compound	symmetry	observed	theory	formation energy [eV per atom]
BeFeSi	Fdd2, No. 43	-	r2SCAN	-0.27
YB	P6/mmm, No. 191	-	r2SCAN+rVV10	-0.41
Chevrel-phase Mo6KS8	-	-	r2SCAN	-0.90
In2KAs2	R-3m, No. 166	-	vdW-DF3-opt2	-0.31
SrC6F	P-6m2	-	r2SCAN	-0.81
Rb3KBa4Ti4Nb4O24	R3m	-	r2SCAN	-3.06
MoV2O8	Cmm2, No. 35	-	r2SCAN+rVV10	-2.31
ZnMg5Sb4	I212121, No. 24	-	r2SCAN	-0.42
Zn2SnSi2As2Se	P-4m2	-	r2SCAN	-0.24
rhombohedral TiCdO3	-	formation enthalpy = -1231 kJ/mol (298 K, Barin's thermochemical tables)	r2SCANh	-2.57
Be3Au2Pd	P4mm, No. 99	-	r2SCAN	-0.27
Hf4AlN5	P3m1, No. 156	-	r2SCAN	-1.70
Au2CaO6	P-31m, No. 162	-	r2SCAN	-0.71
Ge2Si	P43212	-	r2SCANh	0.20
ThK2Cl6	P-62m, No. 189	-	r2SCAN+rVV10	-2.50
RhRu2Ni4	I4/mmm, No. 139	-	r2SCAN	0.13
MgYCsS3	Cmcm, No. 63	-	r2SCAN+rVV10	-1.99
Cs3AsTe3	P21/m, No. 11	-	r2SCAN+rVV10	-0.95
Al2W3(PO4)2S6	P321	-	r2SCAN+rVV10	-2.01
YLuSbS	R3m, No. 160	-	rev-vdW-DF2	-1.54
GeVO4	I41md, No. 109	-	r2SCAN+U	-2.20
SiO2	P-4, No. 81	SiO2 (alpha, P3121): formation enthalpy = -910.94 kJ/mol (298 K)	PBEsol	-2.83
MoB2	I41/amd, No. 141	MoB2 (hexagonal, P6/mmm): formation enthalpy = -0.332 eV/atom (298 K)	r2SCAN	-0.28
Al2GaTlAs4	I-42m, No. 121	-	r2SCAN+rVV10	-0.38